Calculated properties

compound; case; theory; result; experiment
brownmillerite Sr2In2O5; ε_biax = +2.4% in the (100) plane, all other strains zero; r²SCAN; "lowest q = 0 optical phonon frequency ν_opt (minus sign if imaginary) 53.62 cm^-1; average electronic part of the relative permittivity 3.906; long-wavelength refractive index n_∞ averaged over polarisation directions 1.976"; -
hexagonal Be3N2; -; HSE; calculated E_g^dir 6.172 eV; Be3N2 (Ia-3): band gap = 3.8 eV (film, ellipsometry)